Calculations on C2H8FN4O4P [Cc] with r2SCAN+D3(BJ) yield a calculated band gap E_g of 5.59 eV.
With DFT-PBEsol, we obtain for tetragonal BaSr₄La₄ [I4/mmm, no. 139] a C33 of 24.52 GPa, a C44 of 15.21 GPa, a ν_H of 0.269, a longitudinal sound velocity v_l (polycrystalline) of 2.612 km s⁻¹, a transverse wave speed c_T in a polycrystalline solid of 1.469 km s⁻¹ and a Debye temperature Θ_D from the average sound velocity of 139.6 K.
With r2SCAN+rVV10, we obtain for orthorhombic HfSiC₂ [Pmm2, no. 25] a N(E) within ~0.2 eV of E_F of 0.342 states/eV per atom.
Calculations on orthorhombic C₂HCl₅ [Pnma, no. 62] (P = 0.5 GPa) with rVV10 yield a V/N of 19.9 A^3/atom.
Calculations on rhombohedral K₂CdSnI₆ [R3, no. 146] with DFT-r2SCAN yield a hole effective mass (harmonic mean over directions) of 0.752 m₀, a G_Hill of 5.06 GPa, an E_VRH of 13.93 GPa, a C11 of 28.62 GPa and a C12 of 17.90 GPa.
Calculations on rhombohedral Ca₃Ni₈In [R3m, no. 160] (P = 5 GPa) with DFT-PBEsol yield a N(E) within ~0.4 eV of E_F of 0.808 states/eV per atom.
Calculations on Zr2Mo2CrC5 [R3m] (-1% uniaxial strain along [0001]) with DFT-r2SCAN yield a cell parameter a of 3.175 Å, a unit-cell parameter c of 37.72 Å, a volumetric mass density of 7.358 g/cc, a ⟨d_NN⟩ of 2.196 Å, a shortest C–neighbor distance in the first coordination shell of 2.129 Å and a distance from C to its farthest first-shell neighbor of 2.312 Å.
With DFT-PBEsol, we obtain for CaAgBi [P4/nmm] a N(E) within ~0.2 eV of E_F of 0.113 states/eV per atom, a G_Hill of 20.46 GPa, an E_VRH of 53.71 GPa, a C11 of 84.61 GPa, a C12 of 18.41 GPa and a C13 of 36.32 GPa.
Calculations on beta-indium monoselenide (applied [1-100]–[11-20] shear of +2.4%) with HSE06+D3 yield a calculated band gap E_g of 1.27 eV. As measured, unstrained InSe (P63/mmc) has a band gap of 1.28 eV.
Calculations on tetragonal Pt₂CuZn [I4/mmm, no. 139] with PET-OMAD-S (machine-learned potential) yield a G_Hill of 62.67 GPa, an E_VRH of 169.8 GPa, a C11 of 271.9 GPa, a C12 of 152.2 GPa, a C13 of 174.3 GPa and a C33 of 216.9 GPa.
With GFN1-xTB (tight binding), we obtain for orthorhombic SnGe₃Si₆ [Imm2, no. 44] (applied [001]–[010] shear of +2.25%) an elastic strain energy of 1.527 meV per atom and a shear stress of 0.930 GPa.
With DFT-PBEsol, we obtain for monoclinic SnTaO₃ [C2, no. 5] (-0.8% isotropic strain within the (100) plane) a V/N of 16.5 A^3/atom. Experimentally, unstrained SnTaO3 (Pm-3m) has a volume of 11.68 Å³/atom (diffraction).
With DFT-r2SCAN, we obtain for BaCu2O2 [I41/amd] (+1% biaxial strain in the (001) plane) a cell parameter a of 5.783 Å, a volumetric mass density of 5.902 g/cc, a ⟨d_NN⟩ of 1.989 Å, a distance from Ba to its farthest first-shell neighbor of 2.894 Å and an out-of-plane strain ε_⊥ for the (001) orientation of -0.825 %. When unstrained BaCu2O2 (I41/amd) is measured, a = 5.722, c = 10.064 Å (diffraction).
Calculations on NaNbTe2 [P-6m2] with HISS+SOC yield a calculated band gap E_g of 0.53 eV.
Calculations on rhombohedral PdCu₂Li₂ [R-3m, no. 166] with RPA@r2SCAN yield a ΔE_f of -0.18 eV per atom.
With DFT-PBEsol, we obtain for orthorhombic BaAuGa₂ [Cmcm, no. 63] a wavenumber of the lowest-lying optical phonon at the Brillouin zone centre (negative if imaginary) of 53.32 1/cm.
Calculations on wurtzite-stannite Cu2HgGeS4 [Pmn21] (+2.25% biaxial strain in the (010) plane, other dimensions held) with MACE-MPA-0 (machine-learned potential) yield an elastic strain energy of 9.026 meV per atom and an average in-plane stress (tensile positive) of 2.991 GPa.
With DFT-HSE06, we obtain for monoclinic CoSe₂ (cobalt diselenide) [C2/m, no. 12] (P = 9 GPa) a V/N of 15.7 A^3/atom. Experimentally, CoSe2 (Pa-3) at ambient pressure has a volume of 16.76 Å³/atom (diffraction).
Calculations on La4Zn4Al3In [Pm] (-1.5% uniaxial strain along [100]) with HISS yield a calculated band gap E_g of 0.00 eV.
With DFT-PBEsol, we obtain for AgHgSbSe2 [P21/m] a V/N of 27.3 A^3/atom.
With DFT-PBEsol, we obtain for monoclinic Au₄Al₄TeSe₇ [Pm, no. 6] a volumetric mass density of 6.344 g/cc, a ⟨d_NN⟩ of 2.432 Å, a cell parameter a of 7.594 Å, a unit cell dimension b of 7.960 Å, a unit-cell parameter c of 7.674 Å and a lattice parameter β (conventional cell) of 117.2 degrees.
Calculations on tetragonal Si₁₃C [I-4m2, no. 119] with PET-OMat-S (machine-learned potential) yield a G_Hill of 63.72 GPa, an E_VRH of 156.1 GPa, a C11 of 180.8 GPa, a C12 of 39.78 GPa, a C13 of 62.25 GPa and a C33 of 161.4 GPa.
With SevenNet-0 (machine-learned potential), we obtain for monoclinic La₂Si₂O₇ (lanthanum disilicate) [P2₁, no. 4] (remark: without LO-TO splitting) a maximum zone-center phonon frequency (no LO-TO splitting) of 892 1/cm.
With DFT-HSE06, we obtain for tetragonal TaZnAl₂ [I-4m2, no. 119] a longitudinal sound velocity v_l (polycrystalline) of 5.665 km s⁻¹, a transverse wave speed c_T in a polycrystalline solid of 3.390 km s⁻¹ and a Debye temperature Θ_D from the average sound velocity of 446.5 K.
Calculations on monoclinic CsHSb₂MoO₉ [P2₁/c, no. 14] with DFT-PBEsol yield a Debye temperature Θ_D from the average sound velocity of 247.8 K.
With DFT-r2SCAN, we obtain for tetragonal Ru₅CoNi₂ [I4/mmm, no. 139] (P = 4 GPa) a net spin moment of 0.28 μB per atom.
With DFT-r2SCAN, we obtain for cubic CrAl [Fd-3m, no. 227] (+1.5% isotropic strain within the (110) plane) a net spin moment of 0.00 μB per atom.
With DFT-HSE06, we obtain for monoclinic CuSeO₃ (copper selenite) [P2₁/m, no. 11] a net spin moment of 0.20 μB per atom. When CuSeO3 (Pnma) is measured, the saturation moment per atom is 0.16 μB (powder, SQUID magnetometry in 1 T).
With WC, we obtain for orthorhombic Sc₂AgZn [Cmcm, no. 63] a N(E) within ~0.2 eV of E_F of 0.877 states/eV per atom.
With MACE-MPA-0 (machine-learned potential), we obtain for tetragonal Co₄Cu₃ [I4/mmm, no. 139] a V/N of 11.4 A^3/atom.
With PBEsol+DMFT, we obtain for orthorhombic V₂Cr₂Al₅ [Immm, no. 71] (under biaxial strain of +2% in the (001) plane, other dimensions fixed) a maximum long-time d-shell magnetic moment in the paramagnetic phase of 1.352 μB, a largest unscreened (instantaneous) d-shell local moment of 2.448 μB and a quasi-particle mass in units of the bare band mass of 2.132.
Calculations on monoclinic Co₃Pt₃Cu [Cm, no. 8] (applied [001]–[010] shear of +6.75%) with PET-OMat-S (machine-learned potential) yield an elastic strain energy of 20.26 meV per atom and a shear stress of 7.172 GPa.